Calculated properties

At the HSE06@PBE level, NaNCO [R3m] shows a calculated Eg^dir of 6.132 eV.
According to DFT-HSE06, NaSc2BiO6 [R3] (at 16 GPa) has a volume of 11.4 Å³ per atom.
At the HISS level, V2GaC [P63/mmc] (remark: without LO-TO splitting) shows a highest optical phonon frequency at Γ of 715 cm⁻¹.
According to PET-MAD-S 1.6 (machine-learned potential), ordered In0.5Ga0.5As0.75Sb0.25 [Amm2] has a ΘD (elastic) of 255.9 K.
At the DFT-r2SCAN level, Cu3AsS4 [I-42m] shows a volume of 18.1 Å³ per atom. In experiments on Cu3AsS4 (Pmn21), the volume is 18.46 Å³/atom (diffraction).
At the DFT-r2SCAN level, MgTl2SiSe4 [I-42m] (+2% biaxial strain in the (001) plane) shows a calculated energy gap of 0.98 eV.
At the DFT-PBEsol level, VAl [R-3m] shows a volume of 14.2 Å³ per atom.
According to DFT-PBEsol, BaSI [Immm] has a formation enthalpy of -1.76 eV atom⁻¹.
According to DFT-HSE06, BeZn3O4 [I-42m] (at 7.5 GPa) has a calculated Eg^dir of 3.509 eV.
At the DFT-HSE06 level, Ba2SrSnSe3S [Pm] shows a calculated energy gap of 2.41 eV.
According to LDA (VWN), NbNiCo4 [F-43m] has a calculated energy gap of 0.00 eV.
According to DFT-PBEsol, SbAl3BAs5 [R3m] has a volume of 22.5 Å³ per atom.
According to TASK, ordered Sn0.8Ge0.2Se [I4] has an average electron effective mass of 0.15 m_e.
At the DFT-HSE06 level, SrTaNO2 [P4mm] (remark: doubtful: two programs disagree under PBEsol) shows a calculated energy gap of 2.64 eV. Experiment gives SrTaNO2 (alloy, I4/mcm) a band gap of 2.16 eV (diffuse reflectance).
According to PET-OMAD-S (machine-learned potential), ZrS2 (zirconium disulfide) [C2/m] has a bulk elastic modulus of 53 GPa. As measured, ZrS2 (P-3m1) has a bulk modulus of 32.7 GPa (powder, synchrotron XRD without pressure medium).
At the DFT-r2SCAN level, Ag2ZnGeTe2Se2 [P1] shows a volume of 27.6 Å³ per atom.
At the DFT-PBEsol level, TaIr3 [P63/mmc] shows a formation enthalpy of -0.68 eV atom⁻¹.
According to HSE06+D3, ordered AlTe0.75Se0.25At [P1] (at 2 GPa) has a d_max from Al to its first coordination shell of 2.657 Å and a volume change of -14.68 %.
At the DFT-PBEsol level, MnCd3Se4 [P-42m] shows a bulk elastic modulus of 53 GPa.
At the HISS level, TiAs2O6F2 [P-3] shows a calculated Eg^dir of 5.992 eV.
At the DFT-r2SCAN level, Ti2MoVN4 [P3m1] (on the lattice of Cr2MoVN4) (remark: without LO-TO splitting) shows a highest optical phonon frequency at Γ of 702 cm⁻¹.
At the vdW-DF-cx level, GaAsO4 (gallium arsenate) [I41/amd] shows an average electron effective mass of 0.17 m_e.
According to SevenNet-0 (machine-learned potential), ZrIn2Al [I-4m2] has a formation enthalpy of -0.22 eV atom⁻¹.
At the MS2 level, YRu2Ga3 [P6/mmm] shows a formation enthalpy of -0.47 eV atom⁻¹.